Simulation summary

RbAlHf₂SO₅ (Pmmm, orthorhombic)
functional: SevenNet-l3i5+D3(BJ) (machine-learned potential)
ΔEf: -2.55 eV per atom

SnGeSi₂O₈ (Cmmm, orthorhombic), point defect Sb(Ge), 1 in 4
functional: DFT (PBEsol)
remark: doubtful
substitution energy: 3.02 eV

Nb₂Cd₃SbP₃ (R3m, rhombohedral)
functional: DFT (PBEsol)
ΔEf: 0.03 eV per atom

CsCl, (110) film, about 14 Å thick, with F for the outermost Cl
functional: DFT (PBE)
CBM depth below vacuum: 0.77 eV

Hf₂Ta₃C₅ (Immm, orthorhombic)
functional: PET-MAD-S 1.6 (machine-learned potential)
volume: 11.6 Å^3/atom

B2 KBr, point defect Cl(Br), 1 in 16
functional: DFT (PBEsol)
computed largest Eg near the Fermi energy: 4.027 eV
computed highest occupied to lowest unoccupied eigenvalue gap: 4.027 eV
observed: undoped KBr (Fm-3m): band gap 7.4 eV

wurtzite ZnSe (P6₃mc, hexagonal), (112̄0)-oriented surface, 7.9 Å film
functional: HSE06@PBE
computed E_gap: 3.18 eV
observed: bulk ZnSe (wurtzite, P63mc): band gap 2.8 eV (0 K, direct)

tetragonal SnP
functional: PW91
density of states N(E) averaged over approximately EF ± 0.2 eV: 0.246 states/eV per atom
mean Fermi speed: 13.71 10⁵ m/s